Simulation summary

We ran PBEsol on trigonal Hg$_3$S$_2$Te$_2$Zn (space group P3m1) (-1.2% biaxial strain in the (0001) plane) and found that its calculated band gap E$_g$ is 0.0 eV.
When tetragonal AgPt$_4$Zn$_3$ (space group I4/mmm) (on the lattice of MgPt4Zn3) is calculated with HLE17, the calculated band gap E$_g$ is 0.0 eV.
We ran r2SCAN on orthorhombic Pt$_3$Sc$_2$Zn$_3$Zr (space group Amm2) and found that its calculated band gap E$_g$ is 0.0 eV.
We ran HSE06+D3 on monoclinic C$_5$H$_8$Te$_3$ (space group C2/c) and found that its calculated band gap E$_g$ is 1.6 eV.
When Sn3S3Se2Te (space group P3m1) is calculated with HSE06+D3(BJ), the calculated band gap E$_g$ is 0.0 eV.
When orthorhombic Pb$_3$Se$_2$SnTe$_2$ (space group Cmmm) is calculated with LDA, the calculated band gap E$_g$ is 0.0 eV.
When LaP (space group Pm-3m) is calculated with LDA, the calculated band gap E$_g$ is 0.0 eV.
We ran r2SCAN+D3(BJ) on trigonal ordered Ti$_{0.8}$Zr$_{0.2}$Se$_2$ (space group P$\bar{3}$m1) and found that its calculated band gap E$_g$ is 0.0 eV.
We ran LDA on orthorhombic CuNi$_2$ (space group Immm) and found that its calculated band gap E$_g$ is 0.0 eV.
We ran HSE06 on delafossite ScCuO2 (space group R-3m) and found that its calculated band gap E$_g$ is 3.7 eV. Experiment gives ScCuO2 (R-3m) an optical gap of 3.88 eV (3-layer polytype, powder, UV-vis absorption spectra).
When monoclinic Ba$_2$O$_3$V (space group C2/m) (on the lattice of Sr2VO3) is calculated with r2SCAN, the calculated band gap E$_g$ is 0.3 eV.
We ran HSE06 on cubic strontium nitride hydride (space group Fd$\bar{3}$m) (on the lattice of Sr2NF) and found that its calculated band gap E$_g$ is 2.6 eV.
We ran SOGGA11 on orthorhombic BeHg$_3$S$_4$ (space group Amm2) and found that its calculated band gap E$_g$ is 1.0 eV.
When triclinic C$_4$H$_6$N$_4$O$_3$S$_2$ (space group P$\bar{1}$) (at 1 GPa) is calculated with LDA, the calculated band gap E$_g$ is 3.3 eV.
When monoclinic HfS$_3$SeTi (space group Pm) is calculated with HSE06+D3(BJ), the calculated band gap E$_g$ is 0.6 eV.
When monoclinic Ir$_2$SSeSn$_2$ (space group Pc) (+2.4% biaxial strain in the (010) plane) is calculated with HSE06, the calculated band gap E$_g$ is 1.0 eV.